First-principles data

| compound | space group | case | functional | volume [Å³ per atom] | experiment |
|---|---|---|---|---|---|
| CaAlGa2 | Cmcm, No. 63 | - | SevenNet-0 (machine-learned potential) | 20.4 | - |
| IrNiSn4 | P4/mmm, No. 123 | - | HSE06 hybrid DFT | 20.5 | - |
| ruthenium aluminide | Pm, No. 6 | - | DFT-LDA | 13.4 | RuAl (Pm-3m): volume 13.39 Å³/atom (diffraction) |
| RbTcF6 | Fm-3m, No. 225 | (110) biaxial strain, ε = +1% | PET-OMat-S (machine-learned potential) | 26.4 | - |